formula & symmetry & system & lab value & method & remark & result \\
\hline
ZrInN2 & P4/mmm, No. 123 & 1:1 superlattice & - & DFT (r2SCAN) & - & density of states within about 0.4 eV of the Fermi level 0.282 states/eV per atom \\
MgZn2O3 & P3m1, No. 156 & - & MgZn2O3 (alloy, P63mc): band gap = 3.99 eV (film, optical transmission) & PBE+D3 & - & calculated smallest direct gap 1.133 eV \\
alpha-diplatinum silicide & - & strained +3.38% in shear between [100] and [001] & - & SevenNet-l3i5 (machine-learned potential) & doubtful: this method may have relaxed the cell to another structure than the given one; without LO-TO splitting & highest zone-center phonon frequency 303 cm⁻¹ \\
rock-salt titanium nitride & - & uniaxial strain ε = -1.2% along [110] & unstrained TiN (cubic, Fm-3m): density = 5.4 g/cm³ (293 K) & DFT (PBEsol) & - & density 5.566 g/cm³; mean distance to the nearest neighbour 2.094 Å; shortest distance from Ti to its first shell of neighbours 2.094 Å; longest distance from Ti to its first shell of neighbours 2.106 Å; mean transverse strain 0.297 % \\
rutile-type osmium dioxide & - & (001) in-plane biaxial strain of +3%, no out-of-plane cell relaxation & - & revPBE & - & density of states within about 0.2 eV of the Fermi level 0.579 states/eV per atom \\
Ba2SrHg3 & P-3m1, No. 164 & - & - & PET-OMAD-S (machine-learned potential) & - & bulk modulus 28 GPa \\
BaPb2As2 & P-3m1, No. 164 & - & - & DFT (PBEsol) & - & volume 31.7 Å³ per atom \\
Rb3LiI4 & Pm-3m, No. 221 & - & - & PET-OMAD-S (machine-learned potential) & - & volume 44.4 Å³ per atom \\